When AsNO (Cc, No. 9) is calculated with mBEEF, the atomic volume is 15.1 Å³ per atom.
Measurements on CuTlSe2 (I-42d) find a volume of 24.81 Å³/atom (diffraction). We ran DFT-PBEsol on chalcopyrite CuTlSe$_{2}$ and found that its atomic volume is 25.2 Å³ per atom.